Compound	Space group	System	Functional	Remark	Result	measured
rock-salt LiCl	Fm-3m	-	r2SCAN	-	melting point 839.8 K	melting point = 612 °C
CoAg	P6̄m2	-	r2SCAN	-	net magnetic moment μ 0.91 μB/atom	-
CuPt-ordered Ga₂PAs	-	-	PBE	-	hole conductivity effective mass (directional harmonic mean) 0.117 m_e	-
CsCl-type VRu	-	-	PBEsol	-	cell length a 2.970 Å; mass density 9.640 g/cm3; avg. NN distance rNN 2.572 Å	a = 3 Å (diffraction)
LiNbO3-type InFeO₃	-	(112̄0) biaxial strain, ε = +1%	r2SCAN	not the ground state	net magnetic moment μ 1.00 μB/atom	-
CoAu₂In₃	P3m1	-	PBEsol	-	net magnetic moment μ 0.24 μB/atom	-
CdTe	P6₃mc	-	MACE-MPA-0 (machine-learned potential)	-	cell volume per atom 36.8 Å³ per atom	CdTe (F-43m): volume = 34.01 Å³/atom (diffraction)
Sb₂S₂Te	I4/mmm	at a pressure of 2 GPa	PBEsol	without LO-TO splitting	maximum zone-center phonon frequency (no LO-TO splitting) 303 cm^-1	-
AuPb₂Sn₂	Ccc2	under biaxial strain of +2% in the (001) plane, other dimensions fixed	PBEsol	-	N(E) within ~0.2 eV of EF 0.533 states/eV per atom; strain energy 7.345 meV per atom; mean in-plane normal stress in the tension-positive convention 2.041 GPa	-
trigonal Se	P3₁21	-	LAK	-	electron effective mass 0.25 m_e	-
VNbCN	P6̄m2	-	PBE	-	heat of formation -0.69 eV per atom	-
CdSn₂ZnO₄	P4mm	in the MgSn₂ZnO₄ lattice	LDA	-	hole conductivity effective mass (directional harmonic mean) 0.577 m_e	-
TiTaNbCo9	P4mm	+3% biaxial strain in the (110) plane	SCAN	-	N(E) within ~0.4 eV of EF 0.877 states/eV per atom; strain energy 32.76 meV per atom; mean in-plane normal stress in the tension-positive convention 14.43 GPa	-
HgZnSSe	R3m	-	PET-OMAD-S (machine-learned potential)	-	cell volume per atom 23.7 Å³ per atom	-
BaNa₂S₂	P3̄m1	-	PBE	-	cell volume per atom 27.5 Å³ per atom	-
tetragonal ZrAl₃	-	-	LDA (VWN)	-	N(E) within ~0.2 eV of EF 0.273 states/eV per atom	-